First-principles data

[rVV10] GeS4Si (I4_1/a): mean electron mass = 0.30 m_e
[GW (G₀W₀@PBE)] rock-salt NaBr (Fm-3m): theoretical smallest direct gap = 6.759 eV; vs observed: band gap = 7.5 eV (NaCl structure, approximate value)
[GFN1-xTB (tight binding)] Ru (ruthenium), +3% axial strain along [11-20] at fixed cross-section (remark: without LO-TO splitting): top optical phonon = 186 cm-1
[r²SCAN] CsF5RbSb (Amm2) (remark: doubtful): hole mass (harmonic mean over directions) = 7.867 m_e
[r²SCAN] InGa2Al3As4BiSb (Cm): volume = 26.1 Å³/atom
[HSEsol] GaPO4 (gallium phosphate) (I-4): theoretical smallest direct gap = 6.958 eV; vs observed: GaPO4 (P3121): band gap = 7.1 eV
[MS0] half-Heusler MgAuSn (F-43m): density of states within about 0.2 eV of the Fermi level = 0.334 states/eV per atom, mean Fermi velocity = 10.35 10⁵ m/s
[r²SCAN] TaN (tantalum nitride) (I4_1md), ε_biax = +0.8% in the (001) plane: lattice constant a = 2.929 Å, lattice constant c = 10.22 Å, density = 14.77 g/cm³, mean distance to the nearest neighbour = 2.232 Å, shortest distance from Ta to its first shell of neighbours = 2.232 Å, longest distance from Ta to its first shell of neighbours = 2.261 Å; vs observed: unstrained TaN (hexagonal, P-62m): density = 14.1 g/cm³ (directly measured, not X-ray density)
[M08-SO] Mg7Si4Zn (P-43m): theoretical band gap = 1.69 eV
[PET-OMat-S (machine-learned potential)] AgLuPd2 (P4/mmm): volume = 17.6 Å³/atom
[r²SCAN] Al5N2P2Sb (R3m), +1.5% axial strain in the [11-20] direction (remark: doubtful): density of states within about 0.2 eV of the Fermi level = 0.169 states/eV per atom
[SevenNet-0 (machine-learned potential)] PdPt2Bi2 (R-3m), +2% biaxial strain in the (0001) plane, other dimensions held: lowest optical phonon at the zone centre (negative if imaginary) = 56.10 cm⁻¹
[HSE] C2SnV3 (P6_3/mmc) (remark: without LO-TO splitting): top optical phonon = 674 cm-1
[HSE] Ag2Cu (Fmmm) (remark: doubtful: the cells may differ in a second way, such as a distortion that only some of them made, so their differences needn't come from the stated change): volume = 15.9 Å³/atom
[MS-PBEl] C4Hf3Nb (Pm-3m): energy of formation = -0.90 eV/atom
[r²SCAN] GaSc2Zr (P4/mmm): resistivity from phonons at 300 K (in the basal plane) = 36.68 μΩ cm, resistivity from phonons at 300 K (along c) = 92.91 μΩ cm, electron-phonon coupling constant λ = 0.519, electrons' mean free path at 300 K = 3.138 nm